Simulation summary

cubic GeTe
functional: rev-vdW-DF2
volume per atom: 28.0 Å³/atom
measured: volume 27.16 Å³/atom (diffraction)

CdIn2Se4 [I-4], in the ZnIn2Se4 lattice
functional: PBE
calculated E_g^dir: 0.836 eV
measured: unstrained CdIn2Se4 (β, I-4): smallest direct gap 1.49 eV (absorption edge)

YNbSi4 [I4/mmm]
functional: PBEsol
density of states N(E) averaged over approximately E_F ± 0.2 eV: 0.574 states/eV per atom

ordered Zr0.25Ti0.75Si0.75Ge0.25 [Pm]
functional: PBEsol
enthalpy of formation: -0.83 eV per atom

ordered ZnS0.6Te0.4 [R3m]
functional: LDA
remark: without LO-TO splitting
maximum zone-center phonon frequency (no LO-TO splitting): 341 1/cm

BaCd2S3 [Cmmm]
functional: PBE+rVV10L
density of states N(E) averaged over approximately E_F ± 0.2 eV: 0.098 states/eV per atom

VPd3 [Pm-3m]
functional: PBEsol
remark: not the ground state
volume per atom: 14.2 Å³/atom
measured: VPd3 (I4/mmm): volume 14.34 Å³/atom (diffraction)

NiSbTe4 [P2/m], uniaxial strain ε = -1.6% along [100]
functional: PBE+D3(BJ)
maximum distance from Ni to its first-shell neighbors: 2.634 Å